Crystal  Space group  System  Functional  Remark  Result  observed
Bi2Te3O10  C2/c  -1.5% (001) biaxial strain  r2SCAN  -  hole effective mass (harmonic mean over directions) 1.616 m0; energy relative to the unstrained structure 1.921 meV atom⁻¹; mean in-plane normal stress in the tension-positive convention -1.001 GPa  -
A15 Cr3Ge  -  under uniaxial strain of -1% in the [111] direction  PBEsol  -  DOS near EF (about ±0.2 eV) 0.746 states/eV per atom; energy relative to the unstrained structure 1.408 meV atom⁻¹; tension-positive uniaxial stress -3.454 GPa  -
ordered Zn0.5Cd0.5Te  P-4m2  under uniaxial strain of +3% in the [110] direction  r2SCAN  -  hole effective mass (harmonic mean over directions) 0.225 m0; energy relative to the unstrained structure 2.900 meV atom⁻¹; tension-positive uniaxial stress 1.027 GPa  -
Co4Ag3  I4/mmm  -  PBEsol  without LO-TO splitting  highest optical phonon frequency at Γ 275 cm^-1  -
CsVCl6  R-3m  -  GW (G0W0@r²SCAN)  -  computed min. direct gap 2.990 eV  -
MgSb4Te7  P-3m1  -  HSE06  -  computed min. direct gap 0.573 eV  -
CaPt2Au4  I4/mmm  under uniaxial strain of -2.4% in the [110] direction  r²SCAN+SOC  -  DOS near EF (about ±0.2 eV) 0.392 states/eV per atom  -
SrAg4Ge3  P4/mmm  fixed SrZn4Ge3 cell  r2SCAN  -  DOS near EF (about ±0.2 eV) 0.340 states/eV per atom  -
PdPbCl6  R-3m  -  LDA  doubtful: it includes the strain energy of another functional's geometry  formation enthalpy -0.8 eV per atom  -
HgNiC4N4S4  I-4  -  r2SCAN  -  mass per unit volume 2.791 g/cc; mean nearest-neighbour (NN) spacing 1.456 Å; length of lattice vector a 10.69 Å; cell parameter along the c axis 5.118 Å; average Ni-site bond length (4 nearest neighbors) 1.897 Å  -
C12H12CrO6  R3  -  rVV10  -  volume per atom 10 Å3/atom  volume 10.30 Å³/atom (293 K, diffraction)
Cd4HfSiO8  P2/m  -  LAK  -  computed min. direct gap 2.067 eV  -
Fe5Co2  C2/m  under uniaxial strain of -1.5% in the [010] direction  MACE-MPA-0 (machine-learned potential)  -  energy relative to the unstrained structure 1.513 meV atom⁻¹; tension-positive uniaxial stress -2.749 GPa  -
CrAsSiO  Pmmn  collinear uudd ordering  HSE06  -  maximum local spin moment 3.558 Bohr magnetons  -
Co2Cu3Ni3  Pm  -  PET-OMat-S (machine-learned potential)  -  GH 73.89 GPa; VRH Young's modulus 194.8 GPa; Poisson's ratio (Voigt–Reuss–Hill average) 0.319; longitudinal sound speed in the polycrystalline material 5.544 km/s; polycrystalline transverse sound velocity 2.861 km/s; elastic Debye temperature θD 427.0 K  -
Pb2NbTaO6  P4/mmm  at 8 GPa  rSCAN  -  DOS near EF (about ±0.2 eV) 0.399 states/eV per atom  -